Calculated properties

| Crystal | Space group | Case | Method | Volume [Å³ per atom] | experimental value |
|---|---|---|---|---|---|
| monoclinic ZrTiV2N2 | Pm, no. 6 | - | PET-OMat-S (machine-learned potential) | 12 | - |
| high-temperature tetragonal NbPO5 | - | biaxial ε∥ = +1.6%, (100) plane | SevenNet-0+D3(BJ) (machine-learned potential) | 13 | unstrained NbPO5 (P4/n): volume = 11.97 Å³/atom (diffraction) |